DFT-HSE06 predicts that kesterite-type Cu2MnGeS4 has an average electron effective mass of 0.28 m_0.
Experiment gives Ti (P63/mmc) a volume of 17.64 Å³/atom (diffraction). DFT-HSE06 gives Ti (P6/mmm) a mean atomic volume of 16.9 Å³/atom.
DFT-PBEsol gives cubic Mn2 Nb1 V1 (Fm-3m, No. 225) a bulk modulus B0 of 249 GPa.
DFT-HSE06 gives hexagonal Pt2 Sr1 Zn3 (P6/mmm, No. 191) a mean atomic volume of 18.7 Å³/atom.
DFT-HSE06 predicts that Co2N (Pnnm) (+0.8% biaxial strain in the (001) plane) has a near-Fermi-level density of states (DOS, window half-width ≈ 0.2 eV) of 0.420 states/eV per atom, a strain energy per atom of 1.543 meV atom⁻¹ and a mean in-plane stress (negative in compression) of 3.555 GPa.
GFN1-xTB (tight binding) gives monoclinic ordered Si0.5Sn0.25Ge0.25 (Cc, No. 9) (-2% [001] uniaxial strain) (remark: without LO-TO splitting) a highest-frequency Γ mode without LO–TO splitting of 487 1/cm.
DFT-PBEsol predicts that TiNb2Mo3 (Cmmm) has an electron-phonon resistivity at 300 K of 11.8 uOhm cm.
DFT-HSE06 predicts that BaSbO3 (R-3) has a highest zone-center phonon frequency of the computed cell of 646.6 1/cm.
AM05 predicts that rhombohedral ordered Hg0.5Zn0.5Te (R3m, No. 160) has a formation energy of -0.27 eV/atom.
DFT-PBEsol gives tetragonal N4 Zn1 Zr3 (I4/mmm, No. 139) an electron-phonon resistivity at 300 K of 25.9 uOhm cm.
DFT-HSE06 gives Mn3Pb (Pm-3m) (remark: not the ground state) a lowest zone-center optical phonon frequency (negative if imaginary) of 111.9 1/cm.
SevenNet-0 (machine-learned potential) gives monoclinic F4 O2 Rb2 Te1 (C2/m, No. 12) a formation energy of -2.06 eV/atom.